Relaxed structures from a DFT study of interstitial Pt in InSe (R3m)

They can include metastable forms and reference structures, such as a clean host or a free molecule. Learned potentials proposed many of the starting structures, and made any amorphous part.

A periodic cell (In24PtSe24, charge -1, net moment 1 μB), relaxed in DD-RSH-CAM:
49
Lattice="-8.0384 2.3205 -8.4174 -2.0096 -8.1217 -8.4174 -10.048 1.1602 8.4174" pbc="T T T"
In -10.355 -5.92 -13.781
Se -10.103 -3.454 -12.795
Se -6.107 -5.761 -9.692
Se -10.054 -5.749 -9.657
Se -12.123 -2.277 -9.729
Se -8.12 -2.301 -9.703
In -10.117 -0.845 -8.722
In -12.086 -4.575 -8.458
In -6.131 -1.092 -8.477
In -16.197 -4.568 -8.437
In -8.077 -4.587 -8.384
Pt -10.102 1.211 -7.061
In -4.068 -4.671 -5.695
In -16.186 -4.563 -5.656
In -12.063 -4.571 -5.675
In -6.134 -1.112 -5.689
In -8.077 -4.601 -5.602
In -18.121 -1.206 -5.641
In -14.089 -1.128 -5.633
In -10.11 -0.828 -5.391
In -11.85 2.21 -5.359
Se -14.118 -5.711 -4.483
Se -4.128 -2.332 -4.475
Se -10.095 -5.781 -4.384
Se -6.061 -5.778 -4.376
Se -12.082 -2.288 -4.372
Se -8.104 -2.269 -4.387
Se -14.1 1.183 -4.378
Se -6.084 1.18 -4.386
Se -16.099 -2.283 -4.348
Se -10.098 1.183 -3.574
Se -2.096 -1.122 -2.079
Se -12.108 -4.602 -1.346
Se -8.085 -4.592 -1.305
Se -14.139 -1.117 -1.27
Se -6.086 -1.138 -1.283
Se -16.153 2.381 -1.315
Se -10.108 -1.167 -1.183
Se -12.146 2.375 -1.199
In -3.857 -0.095 -0.286
In -0.323 -0.081 -0.331
In -14.115 -3.478 -0.064
In -10.112 -3.525 -0.006
In -6.071 -3.448 -0.018
In -12.14 0.023 0.011
In -8.065 0.036 -0.018
In -12.125 0.023 2.802
In -8.039 0.029 2.763
Se -10.062 -1.166 3.955

A periodic cell (In24PtSe24, charge +4), relaxed in DD-RSH-CAM with forces of up to 0.11 eV/Å left:
49
Lattice="-8.0384 2.3205 -8.4174 -2.0096 -8.1217 -8.4174 -10.048 1.1602 8.4174" pbc="T T T"
In -10.002 -5.812 -14.07
Se -10.051 -3.486 -12.851
Se -6.08 -5.86 -9.789
Se -10.098 -5.806 -9.805
Se -8.099 -2.334 -9.803
Se -12.3 -2.2 -9.655
In -8.078 -4.659 -8.573
In -12.136 -4.686 -8.536
In -10.043 -1.151 -8.527
In -16.11 -4.717 -8.436
In -14.155 -1.156 -8.011
In -8.018 -4.664 -5.763
In -3.926 -4.602 -5.781
In -5.939 -1.133 -5.771
In -12.035 -4.618 -5.693
In -16.05 -4.665 -5.606
In -18.07 -1.157 -5.616
In -10.096 -1.152 -5.598
In -12.046 2.272 -5.578
In -14.047 -1.145 -5.234
Se -10.007 -5.783 -4.471
Se -3.928 -2.294 -4.522
Se -14.002 -5.78 -4.401
Se -6.011 1.113 -4.408
Se -10 1.163 -4.351
Se -5.946 -5.538 -4.33
Se -16.142 -2.374 -4.296
Se -11.956 -2.391 -4.261
Se -7.754 -2.447 -4.329
Se -14.065 1.282 -4.251
Pt -6.049 -3.521 -2.789
Se -12.119 2.309 -1.357
Se -12.054 -4.669 -1.329
Se -6.048 -1.368 -1.265
Se -14.091 -1.175 -1.338
Se -10.092 -1.181 -1.331
Se -2.016 -1.151 -1.285
Se -16.098 2.337 -1.341
Se -8.001 -4.618 -1.071
In -14.102 -3.519 -0.16
In -16.124 -0.004 -0.155
In -12.088 0.003 -0.091
In -8.099 -0.01 -0.124
In -4.018 -0.002 -0.064
In -10.127 -3.464 -0.036
In -7.982 0.014 2.719
In -11.955 0.062 2.724
Se -9.981 -1.138 3.971
In -10.033 1.161 8.365

A periodic cell (In24PtSe24, charge +3, net moment 1 μB), relaxed in DD-RSH-CAM with forces of up to 0.13 eV/Å left:
49
Lattice="-8.0384 2.3205 -8.4174 -2.0096 -8.1217 -8.4174 -10.048 1.1602 8.4174" pbc="T T T"
In -10.013 -5.814 -14.071
Se -10.047 -3.481 -12.858
Se -6.042 -5.871 -9.819
Se -10.093 -5.803 -9.781
Se -8.087 -2.316 -9.805
Se -12.212 -2.212 -9.572
In -8.038 -4.662 -8.603
In -16.048 -4.657 -8.48
In -12.098 -4.678 -8.484
In -10.004 -1.15 -8.47
In -14.086 -1.092 -8.016
In -8.04 -4.703 -5.808
In -3.976 -4.706 -5.807
In -6.004 -1.109 -5.832
In -16.052 -4.63 -5.65
In -12.049 -4.637 -5.658
In -10.066 -1.179 -5.584
In -12.063 2.282 -5.585
In -14.072 -1.134 -5.248
Se -7.858 -2.427 -4.464
Se -14.048 -5.797 -4.379
Se -10.012 -5.785 -4.447
Se -6.002 -5.675 -4.405
Se -4.171 -2.438 -4.44
Se -10.01 1.145 -4.374
Se -5.996 1.116 -4.436
Se -16.153 -2.374 -4.286
Se -11.981 -2.385 -4.277
Se -14.076 1.272 -4.235
Pt -6.03 -3.466 -2.815
Se -12.005 -4.656 -1.35
Se -14.073 -1.178 -1.377
Se -16.052 2.385 -1.366
Se -1.991 -1.151 -1.252
Se -10.112 -1.127 -1.281
Se -12.068 2.273 -1.309
Se -7.862 -4.522 -1.203
Se -6.034 -1.278 -1.212
In -14.08 -3.523 -0.184
In -16.095 0.023 -0.204
In -10.061 -3.442 -0.07
In -8.094 0.016 -0.065
In -12.008 -6.942 -0.046
In -12.152 -0.029 -0.013
In -3.993 0.02 -0.02
In -10.023 -3.494 2.759
In -12.056 0.004 2.835
In -8.016 0.003 2.765
Se -10.032 -1.171 4.008
